DFT results

## tetragonal ordered Cd$_{0.5}$Zn$_{0.5}$Te (P$\bar{4}$m2)
PBEsol results
electron effective mass: 0.07 m₀

## monoclinic HgZn$_{5}$Te$_{6}$(010) slab (Cm), 13.0 Å thick film
r2SCAN results
ionization energy: 5.3 eV

## trigonal ordered Ge$_{0.4}$Si$_{0.6}$C (P3m1), point defect C$_{Ge}^{0}$ (site 1 of 2), periodic cell with 40 atoms
HSE06 results
calculated max. energy gap near E$_{F}$: 2.492 eV
calculated E$_{gap}$ (HOMO-LUMO): 2.492 eV

## Cs₂MnH₃F₃ (Fmm2, No. 42)
revPBE results
remark: doubtful: it includes the strain energy of another functional's geometry
alloy formation enthalpy from the Fm$\bar{3}$m parent compounds Cs$_{2}$MnF$_{6}$ and Cs$_{2}$MnH$_{6}$: -19.38 meV per atom

## monoclinic NbWSe$_{4}$ (Cm), freestanding sheet, 1L
PBE+D3(BJ) results
calculated energy gap: 0.0 eV

## orthorhombic VMo$_{3}$(010) slab (Cmmm), 8.8 Å thick film
PBE results
remark: doubtful: it includes the strain energy of another functional's geometry
γ$_{surf}$: 2.8 J/m²

## GeSi3C3Sn (Cm)
PET-MAD-S 1.6 (machine-learned potential) results
remark: without LO-TO splitting
ω$_{max}$(Γ): 721 cm^-1

## L12 Ni$_{3}$Fe(111) slab, 8.2 Å thick film
revPBE results
net magnetic moment μ: 1.2 Bohr magnetons per atom

## monoclinic Zn$_{2}$GeSiN$_{4}$ (Pc)
PBEsol+D3 results
electron effective mass: 0.24 m₀

## tetragonal Li$_{2}$ScInO$_{4}$ (I$\bar{4}$m2)
PBEsol results
elastic Debye temperature θ$_{D}$: 551.0 K

## triclinic Y$_{2}$Bi$_{2}$Se$_{3}$Te$_{3}$ (P1), point defect Cl$_{Se}$ (site 1 of 3), 1 out of 9
PBE+D3(BJ) results
calculated max. energy gap near E$_{F}$: 0.393 eV
calculated E$_{gap}$ (HOMO-LUMO): 0.000 eV

## Si6CSn2Ge3 (Cm)
PBE results
remark: doubtful: the cell and its end members may not have kept one structure
alloy formation enthalpy from the Cm parent compounds Si$_{6}$CSn$_{5}$ and Si$_{6}$CGe$_{5}$: 48.51 meV per atom

## AlN (F-43m), (110) surface, 7.7 Å film
PBEsol results
calculated min. direct gap: 2.610 eV
lab value: AlN (F-43m): smallest direct gap = 5.93 eV (film, spectroscopic ellipsometry)

## tetragonal Mn$_{2}$FeCo$_{5}$ (I4/mmm)
MACE-MPA-0 (machine-learned potential) results
volume per atom: 12 A^3/atom

## ilmenite nickel(II) titanate (R$\bar{3}$), point defect Ni$_{i}^{0}$, 40-atom supercell, elemental reference states
PBE results
remark: doubtful
formation energy E$_{f}$: 2.6 eV

## orthorhombic ScGaAlN$_{3}$(010) slab (Imm2), 4.3 Å thick film
PBEsol results
electron affinity (EA): 2.5 eV

## monoclinic In$_{2}$GaAs$_{3}$ (Cm)
r2SCAN results
calculated energy gap: 0.2 eV

## hexagonal CoPd(11$\bar{2}$0) slab (P$\bar{6}$m2), 7.9 Å thick film
MACE-MPA-0 (machine-learned potential) results
γ$_{surf}$: 1.6 J/m²

## gamma titanium aluminide(110) slab, 12.0 Å thick film
WC results
remark: doubtful: it includes the strain energy of another functional's geometry
γ$_{surf}$: 1.8 J/m²

## IrTe2 (C2/m), (010) surface, 6.0 Å film
RPBE results
remark: doubtful: it includes the strain energy of another functional's geometry
γ$_{surf}$: 0.7 J/m²

## face-centered cubic palladium, point defect O$_{i}^{0}$, 27-atom supercell, elemental reference states
LDA results
remark: doubtful: it includes the strain energy of another functional's geometry
formation energy E$_{f}$: -0.5 eV

## CaGa2As2 (R-3m), (11-20) surface, 4.0 Å film
rev-vdW-DF2 results
calculated min. direct gap: 1.022 eV

## tetragonal CoNiAg$_{2}$Cu$_{4}$ (P4/nmm)
PBEsol results
volume per atom: 12 A^3/atom

## tetragonal lithium indium oxide (LiInO$_{2}$) (I4$_{1}$/amd)
PBEsol results
E$_{form}$: -1.8 eV per atom

## rhombohedral Sc$_{4}$Y$_{2}$O$_{9}$ (R3), point defect N$_{O}$ (site 3 of 5), dopant: N, 5.56%
PBE0 results
calculated E$_{gap}$ (HOMO-LUMO): 3.462 eV
net spin magnetization integrated over the cell: 1 Bohr magnetons
largest local magnetic moment (spin contribution): 0.665 Bohr magnetons

## rhombohedral caesium oxide (Cs$_{2}$O) (R$\bar{3}$m), (11$\bar{2}$0) facet, 6.4 Å thick film
r2SCAN results
ionization energy: 2.2 eV

## hcp iron(0001) slab (P6$_{3}$/mmc), 9.6 Å thick film
LDA results
remark: doubtful
work function: 5.1 eV
lab value: Fe (bcc, Im-3m): work function = 4.7 eV (photoelectric)

## rhombohedral Sr$_{2}$BN$_{2}$Br (R$\bar{3}$m)
HSE06@PBE results
calculated max. energy gap near E$_{F}$: 3.561 eV
calculated E$_{gap}$ (HOMO-LUMO): 3.561 eV

## HfZr2TiSi4 (Pm), neutral Ti-on-Zr antisite (site 2 of 2), 32-atom cell, from the pure elements
r2SCAN results
formation energy E$_{f}$: 0.4 eV

## HgSe, (110) film, about 9 Å thick, with S for the outermost Se
HSE06 results
calculated min. direct gap: 1.298 eV

## alpha-SnS (Pnma)
rev-vdW-DF2 results
E$_{form}$: -0.6 eV per atom
lab value: formation enthalpy = -100 kJ/mol, or -0.5182 eV/atom (298 K)

## tetragonal ordered Na$_{0.5}$Li$_{0.5}$Cl (P4/mmm)
revPBE+D3(BJ) results
remark: doubtful
largest normal-mode wavenumber at the simulation cell's Brillouin-zone center: 281.1 cm^-1